Calculated properties

r2SCAN run on intermetallic Ti₂TaSn (space group P4₂/mmc) finished: density of states within about 0.4 eV of the Fermi energy = 1.326 states/eV per atom
MS-PBEl run on C4N5S3 (space group P-1), at 4.5 GPa finished: density of states within about 0.4 eV of the Fermi energy = 0.144 states/eV per atom
r2SCAN run on intermetallic Mg₂CuAu₃Zn₁₀ (space group Cm) finished: density of states within about 0.4 eV of the Fermi energy = 0.261 states/eV per atom
HSE06 run on Mn2Ga5 (space group P4/mbm) finished: density of states within about 0.4 eV of the Fermi energy = 0.336 states/eV per atom, spin polarization around the Fermi energy = -9.27 %, largest local spin magnetic moment μ_spin = 3.425 Bohr magnetons [experiment: ordered moment 1.777 μB (for Mn, neutron diffraction)]
r2SCAN run on intermetallic VAu₂ (space group Cmcm), -1.5% (001) biaxial strain, out-of-plane dimension fixed (remark: doubtful: the cells may differ in a second way, such as a distortion that only some of them made, so their differences needn't come from the stated change) finished: density of states within about 0.4 eV of the Fermi energy = 0.596 states/eV per atom
SCAN run on intermetallic TaNbAu₈Ag₂ (space group P4/mmm) finished: density of states within about 0.4 eV of the Fermi energy = 0.435 states/eV per atom
optB88-vdW run on Mo₂WVSe₅Te₃ (space group Pm), under 3 GPa (remark: doubtful: the average over energy may be far from the value at the Fermi level itself, and can even change the other way) finished: density of states within about 0.4 eV of the Fermi energy = 0.391 states/eV per atom
optPBE-vdW run on Ca₂Cu₂AsSb (space group P6̄m2) finished: density of states within about 0.4 eV of the Fermi energy = 0.249 states/eV per atom